First-principles data

xenotime YPO4; PBE+D3; volume per atom 12 Å³/atom [observed: volume 11.90 Å³/atom (diffraction)]
CsCl-type ScAl; LAK; volume per atom 19 Å³/atom
Ge1 Rh1 in No. 62; PBE0; volume per atom 15 Å³/atom [observed: volume 15.01 Å³/atom (diffraction)]
As2 O5 in No. 19; BLYP; volume per atom 13 Å³/atom [observed: volume 12.07 Å³/atom (diffraction)]